compound, space group, case, theory, remark, result, lab value
Co5Fe12Ce2, "R-3m, rhombohedral", "V_Fe (q = 0) (9-fold site), simulation box of 38 atoms", PBEsol, doubtful, DOS within ~0.4 eV of EF 1.410 states/eV per atom; spin polarization ratio near the Fermi energy -31.51 %; M_tot per cell 60.81 Bohr magnetons; max. atomic spin moment ms 2.238 Bohr magnetons, -
L10 CdPd, -, "(110)-oriented surface, slab thickness = 4.2 Å", mBEEF, doubtful: it includes the strain energy of another functional's geometry, surface energy per unit area 0.93 J m-2, -
ordered In0.75Ga0.25, "Pm-3m, cubic", -, mBEEF, -, DOS within ~0.4 eV of EF 0.445 states/eV per atom, -
NaCl-type KBr, -, "(001)-oriented surface, slab thickness = 16.4 Å", PBEsol, -, E_vac − E_CBM 1.64 eV, KBr (Fm-3m): electron affinity 0.9 eV (published photoelectric threshold minus luminescence-excitation gap)
TiV2Mo, F-43m, "(110) surface, 8.6 Å film", r2SCAN, -, surface energy per unit area 2.36 J m-2, -
Fe8In, C2/m, -, PBEsol, -, volume per atom 12.0 Å³/atom, -
SnHfSc, "P4/nmm, tetragonal", "(100)-oriented surface, slab thickness = 10.5 Å", PBEsol, -, DOS within ~0.2 eV of EF 1.085 states/eV per atom, -
GaZnZr4, "P4/mcc, tetragonal", "Zn_Zr (q = 0), simulation box of 24 atoms", r2SCAN, "doubtful: the average over energy may be far from the value at the Fermi level itself, and can even change the other way", DOS within ~0.4 eV of EF 0.985 states/eV per atom, -
Zn3Cu2PdHf3, "P-62m, hexagonal", -, MS-PBEl, -, DOS within ~0.4 eV of EF 0.651 states/eV per atom, -
Nb2WRuO8, Cmmm, "(010) surface, 3.4 Å film", HSE06, -, IP 6.95 eV, -
CuAgBaSb2, "P4/nmm, tetragonal", "V_Sb (q = 0) (5-fold site), simulation box of 30 atoms", r²SCAN+SOC, -, DOS within ~0.4 eV of EF 0.333 states/eV per atom, -
Cr3C2, "Cmcm, orthorhombic", "Cu_Cr (site 1 of 2), site fraction 1/18", PBEsol, -, DOS within ~0.4 eV of EF 0.734 states/eV per atom, -
GaNi2S3, "Cc, monoclinic", "Ga_Ni (q = 0) (site 2 of 2), 36 atoms per supercell, pure elements as reference", r2SCAN, -, formation enthalpy -0.56 eV, -
Li2Cu2TiS4, I-42m, -, r²SCAN+rVV10, -, E_form -1.20 eV atom⁻¹, -
HgSnSe2, "R3m, rhombohedral", -, HSE06+D3(BJ), -, calculated maximum bandgap in the neighbourhood of the Fermi energy 0.714 eV; calculated energy gap between occupied and unoccupied states 0.714 eV, -
D03 AlFe3, -, "Ga_Fe (next to 8 Fe), 16.7% Ga doping", optB86b-vdW, -, DOS within ~0.4 eV of EF 1.061 states/eV per atom; spin polarization ratio near the Fermi energy 5.26 %; M_tot per cell 2.515 Bohr magnetons; max. atomic spin moment ms 1.999 Bohr magnetons, -
CoNi2Al2, -, "(10-11) film, about 9 Å thick (on the ordered crystal's own axes), with Si for the outermost Al", HSE12s, -, DOS within ~0.2 eV of EF 0.267 states/eV per atom; spin polarization ratio near the Fermi energy -12.04 %; max. atomic spin moment ms 1.844 Bohr magnetons, -
RuY7O12, "P-1, triclinic", widely separated impurity pair, HSE06, -, calculated maximum bandgap in the neighbourhood of the Fermi energy 2.446 eV; calculated energy gap between occupied and unoccupied states 2.446 eV; M_tot per cell 2 Bohr magnetons; max. atomic spin moment ms 0.766 Bohr magnetons, -
USrO4, "R-3m, rhombohedral", -, r2SCAN, -, static dielectric constant κ 19.3, -
AgPt2Sc4, "R-3m, rhombohedral", -, PBEsol, -, lowest optical phonon frequency at Γ (imaginary shown as negative) 67.45 cm^-1, -
SnInI3, "Cmcm, orthorhombic", "S_I (site 2 of 2), site fraction 1/18", r2SCAN, -, M_tot per cell 1 Bohr magnetons; max. atomic spin moment ms 0.263 Bohr magnetons, -
ordered In0.25Ga0.75S, "R3m, rhombohedral", "Ga_i (q = 0), 32 atoms per supercell, pure elements as reference", vdW-DF-C09, doubtful: it includes the strain energy of another functional's geometry, formation enthalpy 1.57 eV, -
SiO2, "P2_12_12_1, orthorhombic", "Fe_Si (site 2 of 2), site fraction 1/8", PBEsol, -, a 7.154 Å; b 6.924 Å; c 7.236 Å; mean distance between the dopant and its 4 nearest neighbours 1.762 Å; relative change in mean atomic volume 0.917 %, -
SnS, P21/m, -, M06-SX, -, median optical transition energy 3.300 eV, -
AgZrHfMg, "P4mm, tetragonal", "(110)-oriented surface, slab thickness = 11.1 Å", HSE06, -, calculated band gap 0.00 eV, -
orthorhombic FeSi2, -, "Cl_Fe (site 2 of 2), site fraction 1/16", LDA, "doubtful: the moment doesn't fit the electron count, so bands are partly filled on this k-mesh", M_tot per cell 0.894 Bohr magnetons; max. atomic spin moment ms 0.207 Bohr magnetons, -
TiWSiGe3, "C2, monoclinic", "(100)-oriented surface, slab thickness = 6.3 Å", r2SCAN, -, surface energy per unit area 1.57 J m-2, -
SnHgCu2S2Se2, "Fmm2, orthorhombic", "Cl_Se, 25% Cl doping", PBEsol, "doubtful: the moment doesn't fit the electron count, so bands are partly filled on this k-mesh", calculated energy gap between occupied and unoccupied states 0.000 eV, -
ordered Ga0.2Al0.8P0.4As0.6, "R3m, rhombohedral", -, HSE06, -, E_form -0.63 eV atom⁻¹, -
CaPt3P, I4mm, "neutral P vacancy, 25-atom cell, from the pure elements", PET-OMat-S (machine-learned potential), -, formation enthalpy 2.62 eV, -
Al3FeMn2, "P4/mmm, tetragonal", "(110)-oriented surface, slab thickness = 4.0 Å", vdW-DF, doubtful: it includes the strain energy of another functional's geometry, surface energy per unit area 1.61 J m-2, -
ZnRb2AsH, "P2_1/m, monoclinic", "(100)-oriented surface, slab thickness = 13.4 Å", HSE12s, -, IP 2.57 eV, -